First-principles data

| compound | space group | case | measured | functional | result |
|---|---|---|---|---|---|
| HfTa2Ge | P42/n | - | - | r2SCAN+rVV10 | modulus of elasticity in shear 85 GPa; elastic modulus 221 GPa |
| MgAl$_3$SiO$_6$(BO$_3$) | #62 | - | - | r²SCAN | average volume per atom 10.9 A^3/atom |
| AcVO$_4$ | #14 | - | - | r2SCAN+rVV10 | average volume per atom 14.7 A^3/atom |
| CoMnO$_4$ | #25 | - | - | r2SCAN+U+rVV10 | ΔE$_f$ -1.17 eV/atom |
| CaPbCu6Al8O24 | Pm-3 | - | - | HSE | computed electronic band gap 1.72 eV |
| SbS | #15 | - | - | r2SCAN+rVV10 | modulus of elasticity in shear 6 GPa; elastic modulus 15 GPa |
| CdZnO2 | Pna21 | (100) surface | - | r2SCAN+rVV10 | semilocal ionisation potential IP = E$_{vac}$ − E$_V$ 5.88 eV; χ (semilocal DFT) 5.45 eV |
| SnGe25Si14 | P-4 | - | - | HSE06 with spin-orbit coupling | computed electronic band gap 0.88 eV |
| Pd$_{19}$Ga$_2$Te$_{30}$Br$_6$ | #2 | (001) slab | - | r2SCAN+rVV10 | E$_{surf}$ 0.11 J/m² |
| C12As4N12BrF31 | P1 | (01-1) surface | - | r2SCAN+rVV10 | E$_{surf}$ 0.10 J/m² |
| EuMg7Ga8Al8O32 | C2 | - | - | r²SCAN | ΔE$_f$ -2.79 eV/atom |
| FeAuO$_3$ | #62 | - | - | r2SCAN+U | ΔE$_f$ -0.94 eV/atom |
| VS | P42/mcm | - | - | HSE | computed electronic band gap 1.76 eV |
| hexagonal molybdenum ditelluride | - | - | bulk modulus = 39.4 GPa (by x-ray diffraction under pressure, on a powder) | r²SCAN | K$_0$ 27 GPa |
| Na$_2$PSe$_2$S | #12 | - | - | r2SCAN+rVV10 | D$_{calc}$ 3.05 g/cc; energy relative to competing phases 4 meV per atom; cohesive energy 3.28 eV/atom |
| MgZnHfO4 | P4122 | - | - | r²SCAN | modulus of elasticity in shear 76 GPa; elastic modulus 195 GPa |